Calculated properties

PBE gives Nb2CN in Imm2 a volume of 11 Å³ per atom.

PBE+D3(BJ) predicts that I-gold monobromide has a volume of 28 Å³ per atom. Experimentally, it has a volume of 27.85 Å³/atom (diffraction).